We ran r²SCAN+rVV10 on AgAlSe₂ in No. 19 and found that its shear modulus is 15 GPa and its elastic modulus (E) is 42 GPa.
When BaCa4Se5 in R-3m (start: r²SCAN) is calculated with G0W0 from r²SCAN, the minimum direct G0W0 band gap (r2SCAN starting point) is 4.30 eV and the minimum direct gap minus fundamental gap from G0W0 on top of r2SCAN is 0.78 eV.
When CN₄NbTi₄ in No. 194 is calculated with r²SCAN, the enthalpy of formation is -1.6 eV/atom.
We ran r²SCAN on CoReY(103) surface in No. 74 and found that its surface energy is 2.0 J/m^2.
We ran r²SCAN on CaPd2Cd in I4/mmm and found that its magnetic moment is 0.0 μ_B/atom.
When WN2 in Fd-3m is calculated with HSE06, the magnetic moment is 0.0 μ_B/atom.
We ran HSE06 with spin-orbit coupling where it matters on chalcopyrite AlCuSe₂ and found that its conduction-band effective mass is 0.17 mₑ.
When CRu₃Sc in No. 221 is calculated with r²SCAN, the theoretical density is 8.96 g cm⁻³, the energy relative to competing phases is -8 meV/atom, the cohesive energy Ec is 6.41 eV/atom and the D(EF) is 0.46 per eV per atom.
We ran r²SCAN+rVV10 on BaLi₂Sn₂Te₄ in No. 166 and found that its bulk modulus B0 is 36 GPa.
When AcHO in No. 216 is calculated with the study of doping limits (r²SCAN, against HSE06's band edges), the p-type Fermi level limit above Ev is 3.17 eV and the n-type dopability limit below the conduction-band minimum (CBM) is 0.87 eV.
When PSTb₂ in No. 166 is calculated with r²SCAN, the bulk modulus B0 is 95 GPa.
We ran r²SCAN on AsCaO₅V in No. 4 (remark: the magnetic order is undecided) and found that its magnetic moment is 0.2 μ_B/atom.
We ran r²SCAN on CuOPbSe in No. 139 and found that its width of the transparency window above the lowest plasmon is 0.53 eV, its hyperbolic bandwidth is 0.60 eV, its CIELAB chroma C*ab is 31, its perceptual lightness L* is 58, its red–green coordinate a* is 16 and its b* (yellowness/blueness) is 27.
When O₃Rb₂Sn₂ in No. 199 is calculated with r²SCAN+rVV10, the enthalpy of formation is -1.6 eV/atom.
We ran a model fitted to full electron-phonon transport (PBEsol, on bands fitted to HSE06's) on BPSi₂ in No. 122 and found that its maximum n-type power factor (direction-averaged, from a model fitted to full matrix elements) is 51 μW/(cm K²).
When CuPS(0001) surface in No. 169 is calculated with r²SCAN+rVV10 (remark: may be polar), the surface energy is 0.7 J/m^2.
When CuO₂Pd in No. 47 (temperature: 300) is calculated with Boltzmann equation in PET-MAD, on a structure that the potential relaxed and DFT didn't, the fractional contribution of the wave-like channel to κph at T = 300 K from the BTE using a machine-learning potential (MLP) is 0.30 %, the fraction of the scattering of heat-carrying phonons arising from four-phonon (4ph) processes at 300 K in a Boltzmann transport calculation with a machine learning interatomic potential (MLIP) is 8.5 %, the phonon MFP at 50% of cumulative κL at 300 K from the Boltzmann transport equation with an MLIP is 71.7 nm, the κL along a at 300 K (MLIP, BTE) is 32.07 W/mK, the lattice thermal conductivity along the b axis at 300 K from the Boltzmann transport equation with a machine-learning potential is 59.11 W/mK and the lattice thermal conductivity κL in the c direction at 300 K from the phonon BTE with a machine learning interatomic potential is 34.86 W/mK.
We ran r²SCAN's bands fitted to HSE06's (with spin-orbit coupling) on O₂Ti in No. 148 (temperature: 600, bands: hse06, doping: 21) and found that its signed HSE06+SOC energy gap of the underlying bands (negative = overlap) is 4.46 eV.
When CoHO₂ in No. 62 is calculated with r²SCAN+U, harmonic, the r2SCAN+U frequency of the lowest zone-center optical mode (imaginary reported as negative) is 108 cm^-1, the ω_max(Γ) (r2SCAN+U, no LO-TO splitting) is 1648 cm^-1, the lowest vibrational frequency among modes that double the unit cell (r2SCAN with Hubbard U, negative for an unstable mode) is 86 cm^-1, the r2SCAN+U most negative phonon frequency (0 if no imaginary modes) is 0 cm^-1, the maximum phonon frequency ω_max calculated with r²SCAN+U is 2072 cm^-1 and the ⟨ωph⟩ (r2SCAN+U) is 699 cm^-1.
We ran r²SCAN+rVV10 on Ga₂SeTe in No. 160 and found that its theoretical density is 5.26 g cm⁻³, its energy relative to competing phases is 32 meV/atom and its cohesive energy Ec is 3.33 eV/atom.
We ran r²SCAN on AgAl₂F₁₂LiNa₄(0001) surface in No. 146 and found that its surface energy is 0.4 J/m^2.
When MgO₆Sr₂Te(101̄) surface in No. 12 is calculated with r²SCAN, the surface energy is 1.4 J/m^2.
When Li₂O₅Si₂ in No. 37 is calculated with r²SCAN, the magnetic moment is 0.0 μ_B/atom.
When Al₂O₁₂Si₄ in No. 2 is calculated with r²SCAN+rVV10, the theoretical density is 2.77 g cm⁻³, the energy relative to competing phases is 82 meV/atom and the cohesive energy Ec is 6.29 eV/atom.
We ran HSE06 on BiLiNbTc in No. 216 and found that its computed lowest direct bandgap is 1.49 eV and its theoretical density is 10.28 g cm⁻³.
When GaNb₂O₁₆ScSn₂Ti₂ in No. 3 is calculated with r²SCAN, the shear modulus is 78 GPa and the elastic modulus (E) is 206 GPa.
We ran r²SCAN on Al₂BaF₂Mg₃O₁₀Si₂ in No. 5 (temperature: 300) and found that its lattice thermal conductivity κL in the c direction at 300 K from the phonon BTE with the r2SCAN functional is 2.01 W/mK.
We ran r²SCAN with the coupling to phonons on Y4RhAl12 in Im-3m and found that its electronic heat capacity coefficient calculated with r2SCAN, after any correction for spin-orbit interaction is 11.26 mJ/(mol K²).
When Cs₆Ge₆Tl₆Zn in No. 148 is calculated with HSE06, the computed Eg is 1.0 eV.
When HfSb₄Sr₄ in No. 218 (temperature: 300) is calculated with r²SCAN+rVV10, the r2SCAN-BTE phonon thermal conductivity at 300 K, maximised over all directions is 1.13 W/mK, the isotopically pure average lattice thermal conductivity at 300 K (r2SCAN, BTE) is 1.13 W/mK, the 4-phonon to total scattering rate ratio for heat-carrying modes (phonon BTE, r2SCAN, 300 K) is 4.2 %, the Λ50 at 300 K (phonon BTE, r2SCAN) is 73.6 nm, the κL along a at 300 K (BTE, r2SCAN) is 1.13 W/mK and the phonon thermal conductivity along b at 300 K from r²SCAN Boltzmann transport calculations is 1.13 W/mK.
When SiTa₂Te₄ in No. 14 (temperature: 300) is calculated with Boltzmann equation in r²SCAN+rVV10, the average lattice thermal conductivity at 300 K from the Boltzmann transport equation with r2SCAN is 12.19 W/mK, the smallest principal value of the lattice thermal conductivity tensor at 300 K from r²SCAN with van der Waals interactions is 1.35 W/mK, the lattice thermal conductivity anisotropy ratio κ_max/κ_min at 300 K (BTE, r2SCAN) is 13.61, the mean phonon Γ/ω (r2SCAN+vdW, 300 K) is 0.5 % and the off-diagonal fraction κOD/κL at 300 K (BTE, r2SCAN) is 0.72 %.
We ran r²SCAN on zinc-blende BN and found that its atomic volume is 6 Å³/atom. When it is measured, the volume is 5.91 Å³/atom (diffraction).